Computed values

Formula	Space group	Case	Theory	Remark	Result	measured
TiNb2CoCu6	P4mm	-	SCAN	-	computed band gap 0.00 eV	-
KCdGeO3F	P-6m2	on the lattice of KSrGeO3F	HSE06@PBE	-	computed smallest direct gap 2.158 eV	-
K2HgSiTe4	P4/nbm	P-42m order with 100% unlike pairs	SevenNet-0 (machine-learned potential)	-	bulk modulus 13 GPa	-
InIrF6	R-3	-	HSE06	-	formation energy -2.08 eV per atom	-
Zn5In2S8	I-4m2	-	TM	-	hole mass (harmonic mean over directions) 0.551 m_e	-
V2O5	Pmma	on the lattice of Ta2O5	r²SCAN	-	mean distance to the nearest neighbour 1.819 Å; mean distance from the V site to its first shell of neighbours 1.959 Å	-
SrMg2As2O8	P-3	-	HSE06	-	computed smallest direct gap 5.663 eV	-
Sr2RhFeGe2	P-4m2	-	SevenNet-0 (machine-learned potential)	-	bulk modulus 39 GPa	-
MgZn4S3Te2	R3m	-	PET-OMat-S (machine-learned potential)	-	shear modulus (Hill average) 20.47 GPa; Young's modulus (Hill average) 54.10 GPa; elastic constant C11 81.03 GPa; elastic constant C12 34.96 GPa; elastic constant C13 29.67 GPa; elastic constant C33 106.2 GPa	-
NaMg2AlSeS3	Cm	-	GLLB-SC	-	computed smallest direct gap 5.908 eV	-
C15 NbCr2	Fd-3m	-	PET-OMAD-S (machine-learned potential)	-	volume 13.5 Å³ per atom	volume 14.13 Å³/atom (diffraction)
VCrPt6	P4/mmm	+1.5% biaxial strain in the (001) plane, other dimensions held	BEEF-vdW	-	computed band gap 0.00 eV	-
C5H4Br2OS2	C2/c	-	MACE-MPA-0+D3(BJ) (machine-learned potential)	-	lowest optical phonon at the zone centre (negative if imaginary) 35.17 cm⁻¹	-
AlGaSSe2	P43	-	PBEsol0	doubtful: it includes the strain energy of another functional's geometry	energy relative to the Pmm2 order 2.300 meV/atom	-
CoAgInSb	Pmn21	-	PBEsol+DMFT	-	largest lasting moment of a d shell in the paramagnet 0.214 μB; largest instantaneous moment of a d shell 1.365 μB; mass enhancement of the quasiparticles 1.375	-
Na2Li2TiS2O2	C2/m	-	PBEsol	-	volume 13.6 Å³ per atom	-